Calculated properties

AgSeO3 [P21/m, monoclinic] by r2SCAN => volume 12 Å^3/atom
NiBa2N2 [Fmmm, orthorhombic] by PBE0 => maximum local spin moment 1.276 μB
KCs2Cl3 [P-3m1, trigonal] by HSE06 => enthalpy of formation -2.1 eV per atom
LaYTe2F2 [P2/m] by LDA (remark: doubtful: it includes the strain energy of another functional's geometry) => enthalpy of formation -2.7 eV per atom
Mo4Se3 [R-3m, rhombohedral], at the lattice parameters of Bi4Se3 by r2SCAN => net spin moment 0.9 μ_B/atom
Sc4In2AsTe [Cmmm] by optB88-vdW (remark: doubtful: it includes the strain energy of another functional's geometry) => enthalpy of formation -0.7 eV per atom
ordered Ta0.5Nb2.5In [I4/mmm, tetragonal] by WC => DOS within ~0.2 eV of E_F 0.595 states/eV per atom
ordered Sn0.25Si0.75 [Pmmn, orthorhombic], -1.5% isotropic strain within the (010) plane by PET-OMat-S (machine-learned potential) => softest optical mode frequency at q = 0 (negative if unstable) 72.18 cm-1
Li2KAs [R-3m, rhombohedral] by PBEsol => hole effective mass (harmonic mean over directions) 0.306 mₑ, modulus of rigidity (Hill average) 15.87 GPa, aggregate Young's modulus Y (VRH) 38.05 GPa, second-order elastic constant C11 77.32 GPa, second-order elastic constant C12 11.06 GPa
chalcopyrite AlAgTe2, +1.6% (110) biaxial strain, out-of-plane dimension fixed by AM05 => strain energy E_s 4.969 meV atom⁻¹, mean in-plane stress σ_∥ (positive = tensile) 1.604 GPa
W2InScN6 [Pm, monoclinic], -3% isotropic strain within the (100) plane by LDA => strain energy E_s 16.97 meV atom⁻¹, mean in-plane stress σ_∥ (positive = tensile) -6.335 GPa
C38-type AlMnGe, uniaxially strained by -2% along [001] by r2SCAN+rVV10 => volume 15 Å^3/atom; vs experimental value: unstrained AlMnGe (P4/nmm): volume 15.15 Å³/atom (diffraction)
Ir2HfMg [Fm-3m, cubic], at the lattice parameters of MgTiIr2 by LDA => DOS within ~0.2 eV of E_F 0.079 states/eV per atom
InPO4 [I41/amd, tetragonal] by PET-OMAD-S (machine-learned potential) => second-order elastic constant C44 67.92 GPa, Poisson's ratio ν_H in the Hill approximation 0.317, longitudinal sound velocity v_l (polycrystalline) 6.657 km/s, transverse wave speed c_T in a polycrystalline solid 3.449 km/s, Debye temperature from elastic wave velocities 515.6 K
Bi4Sb2S3 [P-3m1, trigonal] by r2SCAN+D3(BJ) => theoretical band-gap energy 0.6 eV
InCdSbS [R3m, rhombohedral] by PBEsol => second-order elastic constant C44 15.61 GPa, Poisson's ratio ν_H in the Hill approximation 0.334, longitudinal sound velocity v_l (polycrystalline) 3.678 km/s, transverse wave speed c_T in a polycrystalline solid 1.837 km/s, Debye temperature from elastic wave velocities 198.2 K
GaIn4As2P3 [R3m, rhombohedral] by r2SCAN => hole effective mass (harmonic mean over directions) 0.119 mₑ
Sr2Pt3Sn [R-3m], on the lattice of Sr2Rh3Sn by PBEsol => DOS within ~0.2 eV of E_F 0.489 states/eV per atom, direction-averaged Drude plasma frequency 5.078 eV, intraband plasma frequency ω_p (E ∥ ab) 4.138 eV, Drude plasma energy ħω_p along the c axis 6.567 eV, orientationally averaged ρλ figure of merit 12.37 10⁻¹⁶ Ω m², bulk resistivity × MFP, basal plane 17.00 10⁻¹⁶ Ω m²
Cd2CaCs2S4 [C2/m, monoclinic] by PET-MAD-S 1.6 (machine-learned potential) => modulus of rigidity (Hill average) 16.41 GPa, aggregate Young's modulus Y (VRH) 41.19 GPa, Poisson's ratio ν_H in the Hill approximation 0.255, longitudinal sound velocity v_l (polycrystalline) 3.463 km/s, transverse wave speed c_T in a polycrystalline solid 1.986 km/s, Debye temperature from elastic wave velocities 213.2 K
ordered Ge0.7Si0.3 [R3m, rhombohedral] by Tersoff (force field) => volume 22 Å^3/atom
HfAg2Cs2Se3S [P1, triclinic] by LDA => theoretical band-gap energy 1.6 eV
GeSe [P-1, triclinic] by mBEEF => DOS within ~0.4 eV of E_F 0.088 states/eV per atom
MgCsN3O6 [R3, rhombohedral] by PBEsol+D3(BJ) => volume 13 Å^3/atom
BaCaCu4In2 [Pmm2] by HSE12s => DOS within ~0.4 eV of E_F 0.427 states/eV per atom, mixing energy relative to CaCu2In and BaCu2In in the Pmma structure 32.67 meV atom⁻¹
Al6GaP3As4 [C2/m, monoclinic] by PBEsol => volume 17 Å^3/atom
B20 AlPt by r2SCAN (remark: without LO-TO splitting) => maximum zone-center phonon frequency (no LO-TO splitting) 341 cm-1
SrPtSi3 [I4mm] by mBEEF => volume 18 Å^3/atom
CaPdP [P63/mmc] by r2SCAN => density 4.936 g cm⁻³, mean nearest-neighbor separation 2.610 angstrom, lattice constant a 4.061 angstrom, c 8.362 angstrom, average of the 3 shortest interatomic distances from the Pd site 2.344 angstrom
chalcopyrite CdGeP2 [I-42d], -1% uniaxial strain along [001] by PBEsol => softest optical mode frequency at q = 0 (negative if unstable) 59.59 cm-1
Cu2ZnGeS3Te [Cm] by r2SCAN => softest optical mode frequency at q = 0 (negative if unstable) 72.10 cm-1
Al2CaTe4 [P4/nbm, tetragonal], -0.5% isotropic strain within the (001) plane by PBEsol (remark: doubtful) => average ε_∞ 8.864, static refractive index n(0) averaged over directions 2.977
Cr4Ru [I4/m] by r2SCAN => softest optical mode frequency at q = 0 (negative if unstable) 174.7 cm-1